Simulation summary

SnSiGe₂ in P3m1, No. 156 was studied in DFT (PBEsol), where its volume equals 24.9 Å³/atom. Ba3SrTa2O9 in P-3m1 (-3% biaxial strain in the (0001) plane) was studied in DFT (LDA), where its volume equals 14.7 Å³/atom. In experiments on unstrained Ba3SrTa2O9 (P63/mmc), the volume is 16.34 Å³/atom (diffraction). WHf₄C₅ in R3̄m, No. 166 was studied in MACE-MPA-0 (machine-learned potential), where its volume equals 12.1 Å³/atom. Pt3SSe5 in P3m1 (+1% biaxial strain in the (0001) plane) was studied in PBE+D3(BJ), where its volume equals 19.4 Å³/atom. GaAlP2 in P-4m2 (-1% biaxial strain in the (001) plane) was studied in GFN1-xTB (tight binding), where its volume equals 21.7 Å³/atom. Within MACE-MPA-0 (machine-learned potential), Sc₃AlO₆ in R3, No. 146 is found to have a volume of 11.1 Å³/atom. Sr₂SiN₂Cl₂ in C2/m, No. 12 was studied in SevenNet-0 (machine-learned potential), where its volume equals 23.1 Å³/atom. Within GFN1-xTB (tight binding), SiGe in Pm, No. 6 is found to have a volume of 23.1 Å³/atom. Within DFT (PBE), Co₆Cr₆C in Fd3̄m, No. 227 is found to have a volume of 10.6 Å³/atom. Within DFT (PBE), Fe₂ZrHfSi₂ in P6̄2m, No. 189 is found to have a volume of 14.8 Å³/atom. Within DFT (PBEsol), Ni₃Pt₃Fe₂ in Pmmm, No. 47 is found to have a volume of 12.6 Å³/atom. Within GFN1-xTB (tight binding), Al₅GaAs₆ in Pm, No. 6 is found to have a volume of 22.1 Å³/atom. Within DFT (PBEsol), cristobalite-like BPO₄ is found to have a volume of 10.7 Å³/atom. In experiments on BPO4 (I-4), the volume is 10.38 Å³/atom (diffraction). Within DFT (PBE), Bi₄Mn₂CaSr in P4mm, No. 99 (-1.2% axial strain in the [100] direction) (remark: not the ground state) is found to have a volume of 28.8 Å³/atom. Within GFN1-xTB (tight binding), Al6P5As in P3m1 (at 1 GPa) is found to have a volume of 21.2 Å³/atom. AgPtMo₂ in Pmm2, No. 25 was studied in EAM (force field), where its volume equals 16.7 Å³/atom.